Calculated properties

Crystal, Symmetry, Case, Method, Result, experimental value
nickel platinum germanide (Ni4PtGe3), No. 6, -, PET-OMat-S (machine-learned potential), heat of formation -0.2 eV atom⁻¹, -
Bi2Se2Te, -, 2D slab, PBE, IP 6.0 eV, -
lead zirconium tin oxide (Pb2ZrSnO6), No. 123, at 8 GPa, LDA, harmonic average of the effective mass of holes over crystal directions 0.445 m_e, -
t-hafnium oxide, -, +2% biaxial strain in the (001) plane, optB88-vdW, mean atomic volume 11 Å^3/atom, unstrained HfO2 (P21/c): volume = 11.53 Å³/atom (diffraction)
HgTe2I, Pmma, -, PW91, electronic density of states near the Fermi level (within about 0.2 eV) 0.424 states/eV per atom, -
Ga2Al2SbAs3, No. 38, -0.75% uniaxial strain along [010], HSE06, calculated lowest direct bandgap 1.148 eV, -
6H-silicon carbide, -, +1% biaxial strain in the (0001) plane, LDA, calculated lowest direct bandgap 3.084 eV, "unstrained SiC (3C, F-43m): smallest direct gap = 6.0 eV (298 K)"
lithium manganese fluoride (LiMnF3), No. 56, -, MACE-MPA-0 (machine-learned potential), mean atomic volume 12 Å^3/atom, -